First-principles data

formula  symmetry  system  functional  remark  result  experiment
rhombohedral Zn<sub>2</sub>SnGeO<sub>6</sub>  R3  -  PBE  doubtful  directionally averaged hole effective mass (harmonic mean) 2.422 m_e  -
hexagonal Hf<sub>3</sub>C<sub>2</sub>  P6<sub>3</sub>/mmc  -  LDA (VWN)  -  density of states within about 0.2 eV of the Fermi energy 0.265 states/eV per atom  -
triclinic Pb<sub>5</sub>SnS<sub>4</sub>Se<sub>2</sub>  P1  under biaxial strain of +1% in the (001) plane, other dimensions fixed  PBEsol  -  E<sub>strain</sub> 2.362 meV atom⁻¹; average in-plane normal stress (+ tensile, − compressive) 1.387 GPa  -
ScAlP2  P3m1  on the lattice of GaAlP2  PBE  -  computed electronic band gap 1.56 eV  -
trigonal FePtNi<sub>2</sub>  P3m1  -  RPBE  -  formation enthalpy -0.02 eV/atom  -
monoclinic Ga<sub>3</sub>AlN<sub>4</sub>  Pm  under biaxial strain of -3% in the (001) plane, other dimensions fixed  PBE0@PBE  -  computed direct band gap 4.593 eV  Ga3AlN4 (alloy, P63mc): band gap = 3.95 eV (film, 106 nm, 300 K, spectroscopic ellipsometry)
monoclinic Hf<sub>2</sub>TiS<sub>6</sub>  C2/m  -  r2SCAN+D3(BJ)  -  minimum first-shell coordination distance d<sub>min</sub> of Hf 2.508 Å; first-shell Hf bond distance (max.) 2.545 Å  -
Cd3Hg3SSe5  P3m1  -  PBE  doubtful  elastic stiffness constant C<sub>44</sub> 11.98 GPa; Poisson's ratio from the Hill-averaged bulk and shear moduli 0.365; v<sub>L</sub> (polycrystal) 3.119 km/s; shear sound speed (polycrystalline) 1.440 km/s; Debye temperature (elastic) 156.1 K  -
monoclinic Ge<sub>2</sub>Sb<sub>2</sub>S<sub>5</sub>  Cm  -  PBE  -  average S-site bond length (first coordination sphere) 2.801 Å  -
WZ GaAs  -  -2.4% strain applied along the [1-100] axis  GFN1-xTB (tight binding)  -  wavenumber of the lowest-lying optical phonon at the Brillouin zone centre (negative if imaginary) 45.08 cm⁻¹  -
tetragonal Ba<sub>3</sub>SnS<sub>5</sub>  I4/mcm  biaxial ε<sub>∥</sub> = +3%, (001) plane  revPBE  -  electron band mass 0.72 m_e  -
tetragonal LaBiAl<sub>2</sub>O<sub>6</sub>  I-42m  +1.5% strain along the [100] axis, no transverse cell relaxation  LDA  -  electron band mass 0.28 m_e  -
monoclinic Nb<sub>2</sub>TiRuO<sub>8</sub>  P2/m  -  LDA  -  density of states within about 0.4 eV of the Fermi energy 0.403 states/eV per atom; spin polarization ratio near the Fermi energy -10.42 %; max. atomic spin moment m<sub>s</sub> 0.284 μB  -
Si7C  P3m1  -0.8% uniaxial strain along [11-20]  PBE  -  unit cell dimension a 3.678 Å; c-axis length 12.23 Å; crystallographic density D<sub>x</sub> 2.432 g/cm3; mean nearest-neighbour distance 2.186 Å; minimum first-shell coordination distance d<sub>min</sub> of C 1.918 Å; first-shell C bond distance (max.) 1.918 Å  -
rhombohedral GaAl<sub>6</sub>As<sub>6</sub>Bi  R3m  -  optB88-vdW  -  density of states within about 0.4 eV of the Fermi energy 0.037 states/eV per atom  -
orthorhombic Ga<sub>4</sub>PAs<sub>2</sub>Sb  Pmm2  -  GFN1-xTB (tight binding)  without LO-TO splitting  ω<sub>max</sub>(Γ) 301 cm⁻¹  -
orthorhombic Si<sub>2</sub>GeO<sub>6</sub>  C222  biaxial ε<sub>∥</sub> = +3%, (001) plane  PBEsol  doubtful  directionally averaged hole effective mass (harmonic mean) 2.668 m_e  -
alpha-GaPO4  P3121  -  PBE  -  average volume per atom 13.5 Å³ per atom  volume = 12.60 Å³/atom (173 K, diffraction)
orthorhombic Ta<sub>3</sub>AlC<sub>4</sub>  Cmmm  -  MACE-MPA-0 (machine-learned potential)  -  G<sub>VRH</sub> 167.1 GPa; isotropic Young's modulus in the Voigt–Reuss–Hill (VRH) scheme 426.9 GPa  -
Al3PAs2  P3m1  +1.5% biaxial strain in the (0001) plane  PBEsol  -  average volume per atom 22.6 Å³ per atom  -
tetragonal Al<sub>2</sub>PAs  P-4m2  cell parameters taken from Ga<sub>2</sub>PAs  HSE06@PBE  -  computed direct band gap 2.123 eV  -
monoclinic Ga<sub>3</sub>AlSe<sub>6</sub>  Cm  -  HSE06@PBE  -  computed electronic band gap 1.27 eV  -
NaBiO2  C2/m  -  PBEsol  doubtful: it includes the strain energy of another functional's geometry  formation enthalpy -1.31 eV/atom  -
tetragonal PtPdSi  I-4m2  -  MACE-MPA-0 (machine-learned potential)  doubtful  formation enthalpy -0.70 eV/atom  -